First-principles data

Calculations on the (1 0 1) face of alpha-diplatinum silicide (film thickness 6.6 Å) with GGA-PBEsol yield a work function φ of 5.06 eV. In the lab, Pt2Si (I4/mmm) shows a work function of 5.6 eV (approximate mid-value of reported values).
Calculations on the (1 0 0) face of TaNbN2 (Amm2) (film thickness 4.4 Å) with GGA-PBE yield a work function φ of 4.11 eV.
With DFT-LDA, we obtain for the (0 0 1) face of WMo2 (Fmmm) (film thickness 20.0 Å) a work function φ of 4.54 eV.
Calculations on the (11-20) face of Ti2GaAs3 (P-6m2) (film thickness 7.2 Å) with GGA-PBE yield a work function φ of 4.76 eV.
With GGA-PBEsol, we obtain for the (1 0 1) face of dinickel boride (Ni2B) (I4/mcm) (film thickness 4.8 Å) a work function φ of 5.07 eV.
With GGA-PBEsol, we obtain for a (001) film of WMo (about 13 Å thick ({110} on the underlying cubic axes)) a work function φ of 4.79 eV.
With GGA-PBE, we obtain for a nanosheet of Sn4S5Te3 (remark: doubtful: the k-mesh, or the interpolation on it, may be too coarse) a work function φ of 5.09 eV.
With r²SCAN, we obtain for the (11-20) face of Tl2VCS (P-6m2) (film thickness 6.9 Å) a work function φ of 3.39 eV.
Calculations on the (0 0 1) face of CrB-type vanadium monoboride (film thickness 10.4 Å) with DFT-LDA yield a work function φ of 4.32 eV.
Calculations on the (1 0 1) face of KNi2S2 (I4/mmm) (film thickness 3.7 Å) with GGA-PBE yield a work function φ of 4.36 eV.
Calculations on a nanosheet of romarchite (tin(II) oxide) (layer count 5) with DFT-LDA (remark: doubtful) yield a work function φ of 4.22 eV. When SnO (P4/nmm) is measured, the work function is 5.2 eV (film).
With GGA-PBE, we obtain for the (11-20) face of TiCu (P-6m2) (film thickness 4.1 Å) a work function φ of 3.61 eV.
Calculations on the (11-20) face of GeSiCSn (R3m) (film thickness 5.6 Å) with GGA-PBE yield a work function φ of 4.65 eV.
Calculations on the (0 1 0) face of PtNiSi2 (Pmc2_1) (film thickness 11.6 Å) with GGA-PBEsol yield a work function φ of 4.78 eV.
Calculations on the (1 0 0) face of SrNi2Ge2 (I4/mmm) (film thickness 4.2 Å) with GGA-PBEsol yield a work function φ of 3.72 eV.
Calculations on the (10-10) face of hcp elemental lead (P6_3/mmc) (film thickness 17.9 Å) with r²SCAN (remark: doubtful: this method may have relaxed the cell to another structure than the given one) yield a work function φ of 3.81 eV. Experiment gives Pb (Fm-3m) a work function of 4.05 eV (photoelectric).
With GGA-PBE, we obtain for the (0 1 0) face of TiTaSi4 (Amm2) (film thickness 5.3 Å) a work function φ of 4.60 eV.
With GGA-PBEsol, we obtain for the (11-20) face of In2CO (P-6m2) (film thickness 7.7 Å) a work function φ of 4.76 eV.
Calculations on a nanosheet of ZrSnSe3S with DFT-LDA yield a work function φ of 6.18 eV.
With DFT-LDA, we obtain for a (10-10) film of MnSb (about 10 Å thick, with As for the outermost Sb) a work function φ of 4.80 eV.
With r²SCAN, we obtain for the (0 1 0) face of Zr2NbCN2 (Imm2) (film thickness 6.8 Å) a work function φ of 2.70 eV.
Calculations on the (11-20) face of PtTe (R-3m) (film thickness 7.9 Å) with PW91 yield a work function φ of 4.81 eV.
With optB86b-vdW, we obtain for the (110) surface of LiIn (Pm-3m) (4.7 Å film) a work function φ of 3.61 eV.
Calculations on the (1 0 0) face of RuNiGeSi (P2_1) (film thickness 4.7 Å) with GGA-PBEsol yield a work function φ of 4.46 eV.